Simulation summary

An O atom (bonded to 1 Ga and 3 Zn at 1.89 to 2.08 Å) in amorphous Ga-Zn oxide (Ga:Zn = 1:5) (defect-free, quenched sample 2) was studied in r²SCAN with semicore states (remark: such values missed their lab check; a learned potential made the glass), where its electric quadrupole coupling constant C_Q of the O-17 nucleus equals -2.22 MHz.

Within HSE06 (relaxed in HSE06), Cl interstitial in 1:1:2 (In:Ga:Zn) amorphous In-Ga-Zn oxide (position occupied in the -1 charge state by chloride, with bond distances of 2.37 Å (Zn–Cl) and 2.68 Å (In–Cl), εF at the CBM, Cl chemical potential taken from ½Cl2) (remark: a learned potential made the glass; not checked against measurements; one site in one model) is found to have a charged-state formation energy (q = -1) of -1.54 eV.

Within r²SCAN+rVV10, Ti(OMe)4 adsorbed on bare cubic TaN(100), distorted (molecularly adsorbed at 0.65 per nm²) (remark: the thin slab distorts; the surface is metastable, as it has a lower form) is found to have a d_min(O_ads-Ta_surf) of 2.10 angstrom, a d_min(Ti_ads-N_surf) of 1.97 angstrom, a largest adsorption-induced change in Ti-O bond length of 0.261 angstrom and a largest adsorption-induced change in C-O bond length of 0.017 angstrom.

wurtzite AlN with Gd on 16.7% of the cation sites ((0001) film at +2% biaxial strain, one quasi-random Al40Gd8N48 cell) was studied in r²SCAN+rVV10, where its (Z*11 + Z*22)/2 of Al, mean, with axis 3 along c equals 2.60 e, its Z*33(Al), mean, with axis 3 along c equals 2.73 e, its (Z*11 + Z*22)/2 of Gd, mean, with axis 3 along c equals 3.17 e, its Z*33(Gd), mean, with axis 3 along c equals 3.49 e, its (Z*11 + Z*22)/2 of N, mean, with axis 3 along c equals -2.70 e and its Z*33(N), mean, with axis 3 along c equals -2.86 e.

The Mg(Cu) defect in cuprite cuprous oxide (lowest-energy configuration for each charge state) was studied in HSE06 (remark: the supercell may bias an open shell's anisotropy; not checked against measurements), where its ΔE^f (q = 0, hydrostatic, ΔV/V0 = -1.5%) equals -94 meV, its ΔE^f (q = 0, hydrostatic, ΔV/V0 = +1.5%) equals 74 meV, its ΔEf at -2% biaxial strain in the (001) plane, lowest-energy defect orientation, q = 0 equals -122 meV, its ΔEf at +2% biaxial strain in the (001) plane, lowest-energy defect orientation, q = 0 equals -14 meV, its ΔE_form (-1% strain, uniaxial stress ∥ [110], q = 0, most stable orientation) equals -24 meV and its ΔE_form (+1% strain, uniaxial stress ∥ [110], q = 0, most stable orientation) equals -7 meV.

Within PBEsol ΔSCF on r²SCAN+rVV10 geometries, a Si atom (in SiH3; bonded to 3 H, and to Cl of the surface) of reacted Si2H6 (split into ClH3Si (with Cl from the slab, with no bond to the surface) and SiH3 (on Si)) on Si(100)-(2×1), with one Cl on each dimer atom (coverage 0.85 per nm²) (remark: its lab check passed, but had no case like this; other products may be lower) is found to have a Si 2p3/2 binding energy (referenced to the vacuum level of the adsorbate-free surface, calibrated to one measured line) of 106.67 eV and a Si 2p3/2 chemical shift referenced to the substrate's own Si 2p3/2 line of 1.66 eV.

Within r²SCAN + dilute-defect thermodynamics with r²SCAN vibrations, the Si(i) defect in dinickel silicide in #62 (two Si atoms sharing one Si site, pair axis roughly ∥ ⟨201⟩) (remark: not checked against measurements) is found to have a log10 ceq (per lattice site) at 400 °C, stoichiometric composition of -32.9, a log₁₀ of the thermal-equilibrium defect concentration per lattice site at 400 °C for an 0.2 at.% Ni excess of -35.9 and a log₁₀ of the thermal-equilibrium defect concentration per lattice site at 400 °C for an 0.2 at.% Si excess of -24.3.

Within RPBE, a single Rh adatom at a B-type step on Rh(111) with W in every other edge site (remark: the same calculation in r2SCAN+rVV10 missed its lab check on metal adatoms; the added element's arrangement is assumed) is found to have an Ead at the lower side of the step edge (isolated-atom reference, negative = stable) of -4.950 eV.

Within ωB97M-V//ωB97X-D3(BJ), the gas-phase dissociation ZrCl4(OH2)⁻ → ZrCl4⁻ + H2O (remark: not checked against measurements) is found to have a dissociation energy D_0 of 0.48 eV.

a substrate-free TiO2 film (tetragonal rutile, P42/mnm) with (110) orientation and 4 layers of cations ((2×1) surface cell of 38 Å², 5 H2O adsorbed per side) was studied in one-shot HSE06 on r²SCAN+rVV10 orbitals and geometries (remark: not checked against measurements; some molecules are loosely bound and turn easily; sensitive to the arrangement of H), where its ionization energy shift with respect to the bare film (referenced to the bulk band edge, average of both faces) equals -0.83 eV.

Within PBEsol + Kubo-Greenwood, randomly placed Al vacancies in Al3Lu in Pm-3m (5.8 per 100 lattice sites, or 8% of the Al sites, atoms at rest, averaged over directions) (remark: not checked against measurements) is found to have a residual resistivity ρ0 of 66.9 μΩ cm and a residual resistivity per unit defect concentration of 12 μΩ cm per % of sites.

An O atom (bonded to 1 In, 1 Ga and 1 Zn; 3.65 Å from the defect) at an O vacancy (charge 0; the missing O was bonded to 2 In and 2 Zn; nearest metals In at 2.1 Å, In at 2.1 Å, Zn at 2.5 Å, Zn at 2.6 Å and Ga at 3.7 Å) in reduced-density amorphous InGaZnO4 (ρ = 5.24 g cm⁻³) was studied in LAK on r²SCAN geometries (remark: such values missed their lab check; a learned potential made the glass; includes a lasting rearrangement of the glass), where its electric quadrupole coupling constant C_Q of the O-17 nucleus equals 4.53 MHz.

Within ωB97X-D3(BJ), gaseous SbHF2⁻ (doublet, anion of: difluorohydridoantimony) is found to have a harmonic frequency ω_1 (of 6 modes, lowest first) of 88 cm-1, a harmonic frequency ω_2 (of 6 modes, lowest first) of 170 cm-1, a harmonic frequency ω_3 (of 6 modes, lowest first) of 378 cm-1, a harmonic frequency ω_4 (of 6 modes, lowest first) of 407 cm-1, a harmonic frequency ω_5 (of 6 modes, lowest first) of 838 cm-1 and a harmonic frequency ω_6 (of 6 modes, lowest first) of 1936 cm-1.

Within r2SCAN, the coherent (111) twin boundary in germanium in #227 (n-type, carrier concentration 10×10²⁰ cm⁻³) is found to have an expansion normal to the fault plane of 0.00 angstrom.

The reaction RuCpEt(CO)2 → Ru(C5H5)Et(CO)* + CO* (RuCpEt(CO)2 = dicarbonyl(cyclopentadienyl)(ethyl)ruthenium) at a full inhibitor layer of (dimethylamino)trimethylsilane (bound by SiMe3(NMe2) → SiC5H14N* + ½ H2; 1.9 per nm²) on clean Ru(0001) (surface cell area 1.57 nm², p = 10 Pa) was studied in transition-state theory on optB88-vdW//r²SCAN+rVV10 (remark: not checked against measurements; from a constrained structure, not a true saddle; the inhibitors move aside, over an unknown barrier; the top may be a constrained point on the way into the layer; with estimated vibrations), where its log10 of the net rate per site in s⁻¹ at 150 °C, for this reaction in the absence of competing ones equals 0.1, its log10 of the net rate per site in s⁻¹ at 250 °C, for this reaction in the absence of competing ones equals -0.3 and its log10 of the net rate per site in s⁻¹ at 350 °C, for this reaction in the absence of competing ones equals -0.6.

platinum in #225 was studied in rev-vdW-DF2, where its cell volume per atom equals 15.5 Å3/atom. Measurements on it find a volume of 15.09 Å³/atom (diffraction).

tetragonal (P42/nmc) HfO2 with Si on 12.5% of the cation sites, with the dopants filling adjacent cation planes in turn, normal to the polar phase's a axis (stress-free, Hf28Si4O64 cell) was studied in LDA (remark: not checked against measurements; the tetragonal cell is distorted, and is tetragonal only on average), where its theoretical E_gap (counting any defect levels) equals 4.35 eV.

Within rev-vdW-DF2, the reaction 2 Co(CH2CHCH2)(CO)3(g) + SiH2Cl2(g) → Co2Si(s) + C2H4(g) + 2 C2H2(g) + 6 CO(g) + H2(g) + 2 HCl(g) (remark: this method missed its lab check, putting depositions too far uphill) is found to have an E_elec(products) − E_elec(reactants) of 9.82 eV, a free energy change of the reaction at 200 °C, 1 bar of each gas of 3.02 eV, a free energy change of the reaction at 300 °C, 1 bar of each gas of 1.77 eV and a free energy change of the reaction at 400 °C, 1 bar of each gas of 0.52 eV.

Within HSE06 ΔSCF on r²SCAN+rVV10 geometries, a surface O atom (bonded to 2 H and Zr; accepting an H bond from O, donating an H bond to O; 0.6 Å above the adsorbate-free surface's top heavy atom) beside reacted acetylacetone (enol) (split into C5H7O2 (on Zr) and H (on O)) on hydroxylated monoclinic ZrO2(-111), with 4.5 bridging OH per nm² (coverage 0.75 per nm²) (remark: its lab check passed, but had no case like this; other products may be lower) is found to have an O 1s binding energy (referenced to the vacuum level of the adsorbate-free surface, calibrated to one measured line) of 538.18 eV and an O 1s chemical shift referenced to the substrate's own O 1s line of 3.55 eV.

Within r²SCAN+rVV10, the reaction C5H7O2* + H* → Hacac at a full inhibitor layer of acetylacetone (enol) (bound by Hacac + OH* → C5H7O2* + H2O; 3.1 per nm²) on a-Ta2O5 with a surface OH coverage of 4.7 per nm² (surface cell area 1.27 nm²) (remark: this method missed its lab check on layers' densities and losses; a higher saddle may lie on the way; one patch of a glass that a learned potential made; other bonds change too; the slab has a lower form) is found to have an activation barrier of 1.20 eV.

Randomly placed Al atoms on Sc sites in Al3Sc in Pm-3m (2.9 per 100 lattice sites, or 12% of the Sc sites) was studied in PBEsol, where its root mean square deviation (RMSD) of atomic positions from the lattice sites equals 0.03 angstrom and its largest principal strain against the perfect crystal at equal volume (in any cell, uncertain by up to 2 points) equals 0.1 %.

polar Pca2₁ ZrO2 containing La on 6.25% of cation sites together with compensating O-site vacancies on 1.56% of O sites ((001)-oriented film at -2% biaxial strain, single Zr30La2O63 special quasirandom structure) was studied in r2SCAN (remark: not checked against measurements), where its lattice constant a equals 5.211 angstrom, its b lattice parameter equals 4.997 angstrom and its c-axis lattice constant equals 5.213 angstrom.

Within ωB97M-V//ωB97X-D3(BJ), gaseous BH2Me (name: methylborane) is found to have a H 1s AO contribution to the ionized MO (vertical ionization) of 57 %, a B 2p AO contribution to the ionized MO (vertical ionization) of 26 %, a C 2p AO contribution to the ionized MO (vertical ionization) of 12 %, a hole-orbital weight outside the occupied free-atom shells (vertical ionization) of 4 % and a root-mean-square radius of the orbital emptied on vertical ionisation of 1.6 angstrom.

the polar Pca2₁ phase of ZrO2 with 6.25 cat.% Si (εxx = εyy = 0% referred to the polar phase's (001) plane, this phase's own lowest-energy orientation, one SQS realization, Zr30Si2O64) was studied in r²SCAN+rVV10, where its volume per cation site equals 33.84 Å³ and its half the trace of the in-plane stress tensor (tensile positive) equals -0.5 GPa.